First-principles data

ordered CuScS$_{0.5}$Te$_{1.5}$ (C2), biaxial ε$_∥$ = +1%, (100) plane
functional: DFT-HSE06
volume: 23.8 Å3/atom

Cd3Zn2Se3STe (Cm)
functional: Stillinger-Weber (force field)
bulk elastic modulus: 60 GPa

Cd$_3$HgZn$_2$Se$_6$ (P3m1)
functional: optB88-vdW
volume: 28.1 Å3/atom

LuGaCO (R$\bar{3}$m)
functional: SevenNet-l3i5+D3(BJ) (machine-learned potential)
volume: 12.8 Å3/atom

Sn$_3$S$_2$Se$_4$ (P3m1), [0001] axis strained by +1%, remaining dimensions unchanged
functional: SevenNet-l3i5+D3(BJ) (machine-learned potential)
strain energy: 0.186 meV atom⁻¹
uniaxial stress (tension positive): 0.232 GPa

SnSi$_5$C$_6$ (P1)
functional: DFT-HSE06
hole conductivity effective mass (directional harmonic mean): 0.426 m_0
SiC–SnC mixing energy (Imm2 endmembers as reference): 61.51 meV atom⁻¹

NaLiPd$_3$O$_4$ (Imm2)
functional: DFT-HSE06
mean bond length at the Li site for 4-fold coordination: 2.108 Å

Rb2Cs2HFBr2 (P2/m)
functional: DFT (LDA)
volume: 32.0 Å3/atom

HfNiSi$_4$ (R$\bar{3}$m)
functional: DFT-PBEsol
bulk elastic modulus: 143 GPa

ordered Ba$_{0.5}$Sr$_{0.5}$TeO$_4$ (R$\bar{3}$)
functional: HISS+SOC
lowest optical-branch frequency at the BZ center (negative for an imaginary mode): -46.28 1/cm

NaGaSbH (P3m1)
functional: DFT-r2SCAN
volume: 21.6 Å3/atom

TiMoRu3Co3 (P4mm)
functional: WC
density of states N(E) averaged over approximately E$_F$ ± 0.2 eV: 1.159 states/eV per atom

V$_2$Pd$_3$ (I4/mmm)
functional: DFT-PBEsol
volume: 13.8 Å3/atom

Zr$_2$V$_2$CN$_3$ (Pm)
functional: PET-MAD-S 1.6 (machine-learned potential)
formation energy: -1.35 eV atom⁻¹

ilmenite nickel titanate (R$\bar{3}$)
functional: DFT-HSE06
remark: not the ground state
formation energy: -2.54 eV atom⁻¹
experimental value: formation enthalpy = -1202 kJ/mol (298 K, Kubaschewski's thermochemical tables)

CaFeOTe (P2$_1$/m)
functional: DFT-HSE06
net magnetization: 0.00 μB per atom

Mo$_3$Ge$_2$Si$_4$ (C222)
functional: SevenNet-l3i5 (machine-learned potential)
bulk elastic modulus: 196 GPa

CaLa$_2$Zn (P4/mmm)
functional: mBEEF
remark: doubtful
average Fermi velocity: 2.641 10⁵ m/s

HgZn2Se3 (C2)
functional: TASK
hole conductivity effective mass (directional harmonic mean): 0.506 m_0

ordered Cd$_{0.6}$Zn$_{0.4}$Se$_{0.4}$Te$_{0.6}$ (Imm2)
functional: DFT-r2SCAN
cell length a: 4.370 Å
cell length b: 4.390 Å
cell length c: 31.09 Å
density ρ: 5.617 g/cm^3
mean nearest-neighbour distance: 2.662 Å

ordered Hf$_{0.5}$Ti$_{0.5}$Au (P4mm)
functional: optB88-vdW
density of states N(E) averaged over approximately E$_F$ ± 0.2 eV: 0.531 states/eV per atom
average Fermi velocity: 4.328 10⁵ m/s

ordered In$_{0.2}$Ga$_{0.8}$As$_{0.4}$Sb$_{0.6}$ (Imm2)
functional: DFT (LDA)
formation energy: -0.18 eV atom⁻¹

ordered Ge$_{0.25}$Si$_{0.75}$ (Cm)
functional: PET-MAD-S 1.6 (machine-learned potential)
lowest optical-branch frequency at the BZ center (negative for an imaginary mode): 89.54 1/cm

Ru2Ni4AlGe5 (I4/mmm)
functional: DFT-r2SCAN
lowest optical-branch frequency at the BZ center (negative for an imaginary mode): -40.36 1/cm